Computed values

According to PW91, Co₄NiAl₅ (P4/m) (under biaxial strain of -3.6% in the (001) plane) has a density of states within about 0.2 eV of the Fermi level of 0.514 states/eV per atom and a largest spin moment on one atom of 0.000 μB.
According to rev-vdW-DF2, ordered Ge₀.₁₂₅Si₀.₈₇₅ (R3) (under biaxial strain of -1% in the (0001) plane) (remark: doubtful) has a density of states within about 0.2 eV of the Fermi level of 0.110 states/eV per atom.
At the r2SCAN level, BiSbTe₃ (Immm) shows a density of states within about 0.2 eV of the Fermi level of 0.604 states/eV per atom.
At the r2SCAN level, Ni₂InSb (P2₁) (3 GPa) shows a density of states within about 0.2 eV of the Fermi level of 0.412 states/eV per atom.
According to PBE, InTe (Fm3̄m) has a density of states within about 0.2 eV of the Fermi level of 0.507 states/eV per atom and a mean Fermi velocity of 9.168 10⁵ m/s.
At the revPBE level, AgSn (Pmmn) shows a density of states within about 0.2 eV of the Fermi level of 0.390 states/eV per atom and a mean Fermi velocity of 9.311 10⁵ m/s.
According to PBEsol, Co2GaAl (P4/mmm) has a density of states within about 0.2 eV of the Fermi level of 0.506 states/eV per atom and a mean Fermi velocity of 2.618 10⁵ m/s.
According to LDA, LuSnPBr (R3m) (under uniaxial strain of -1.5% in the [0001] direction) has a density of states within about 0.2 eV of the Fermi level of 0.633 states/eV per atom and a mean Fermi velocity of 2.441 10⁵ m/s.
According to PBE, Ba₂RuSnO₆ (C2/m) (at the lattice parameters of Sr₂RuSnO₆) has a density of states within about 0.2 eV of the Fermi level of 0.414 states/eV per atom, a spin polarisation near the Fermi level of -95.26 % and a largest spin moment on one atom of 1.457 μB.
According to PW91, TaMo (Cmmm) (under biaxial strain of +2.25% in the (100) plane) has a density of states within about 0.2 eV of the Fermi level of 0.753 states/eV per atom and a mean Fermi velocity of 6.329 10⁵ m/s.
According to PBEsol, Rb₂SbBr₆ (Fm3̄m) (under biaxial strain of -2% in the (001) plane) has a density of states within about 0.2 eV of the Fermi level of 0.308 states/eV per atom, an energy relative to the unstrained cell of 2.033 meV/atom and a mean in-plane stress, positive in tension of -0.478 GPa.
At the GFN1-xTB (tight binding) level, B₃SbN₂As₂ (P3m1) shows a density of states within about 0.2 eV of the Fermi level of 0.178 states/eV per atom, a shear modulus (Hill average) of 35.95 GPa, a Young's modulus (Hill average) of 98.94 GPa, an elastic constant C11 of 254.1 GPa, an elastic constant C12 of 145.1 GPa and an elastic constant C13 of 50.18 GPa.
At the PBEsol level, FeCoNi (Amm2) (biaxially strained by +3% in the (001) plane, cell otherwise fixed) shows a density of states within about 0.2 eV of the Fermi level of 0.942 states/eV per atom, a spin polarisation near the Fermi level of -65.68 %, a largest spin moment on one atom of 2.529 μB and a mean in-plane stress, positive in tension of 12.19 GPa.
According to WC, ZrTaCN (P4/mmm) (+1.6% uniaxial strain along [001]) has a density of states within about 0.2 eV of the Fermi level of 0.343 states/eV per atom and a mean Fermi velocity of 8.369 10⁵ m/s.
At the PBEsol+D3(BJ) level, AlBP₂ (P3̄m1) shows a density of states within about 0.2 eV of the Fermi level of 0.314 states/eV per atom.
According to r2SCAN, TaWMo2 (P2/m) (+1% biaxial strain in the (001) plane) has a density of states within about 0.2 eV of the Fermi level of 0.384 states/eV per atom, a mean Fermi velocity of 7.575 10⁵ m/s, an energy relative to the unstrained cell of 4.400 meV/atom and a mean in-plane stress, positive in tension of 4.185 GPa.
According to r2SCAN, ZrNb3WC5 (R3m) has a density of states within about 0.2 eV of the Fermi level of 0.300 states/eV per atom.
At the PBEsol level, PFeO₃ (P4mm) (5 GPa) shows a density of states within about 0.2 eV of the Fermi level of 0.527 states/eV per atom, a spin polarisation near the Fermi level of -18.94 % and a largest spin moment on one atom of 3.654 μB.
According to r2SCAN, Nd₂CuO₄ (I4/mmm) (under biaxial strain of -0.75% in the (001) plane) has a density of states within about 0.2 eV of the Fermi level of 1.251 states/eV per atom, a spin polarisation near the Fermi level of 93.66 %, a largest spin moment on one atom of 2.821 μB, an energy relative to the unstrained cell of 1.881 meV/atom and a mean in-plane stress, positive in tension of -3.078 GPa. Measurements on Nd2CuO4 (I4/mmm) find an ordered moment of 1.3 μB (for Nd, roughly, at 0.4 K, by neutron scattering, on a single crystal).
At the WC level, Zr₄C₃N (R3̄m) shows a density of states within about 0.2 eV of the Fermi level of 0.166 states/eV per atom.
According to PBEsol, InGa4P2Bi3 (R3m) has a density of states within about 0.2 eV of the Fermi level of 0.118 states/eV per atom.
At the PBEsol level, B2 NiSi (Pm3̄m) shows a density of states within about 0.2 eV of the Fermi level of 0.282 states/eV per atom, a mean Fermi velocity of 6.974 10⁵ m/s and an energy relative to the P213 structure of 120.7 meV/atom.
At the LAK level, Ba₂LaIrO₆ (Fm3̄m) shows a density of states within about 0.2 eV of the Fermi level of 0.359 states/eV per atom, a spin polarisation near the Fermi level of -100 % and a largest spin moment on one atom of 1.262 μB.
At the PBE level, IrAg₃ (Pmm2) (at the lattice parameters of CoAg₃) shows a density of states within about 0.2 eV of the Fermi level of 0.797 states/eV per atom.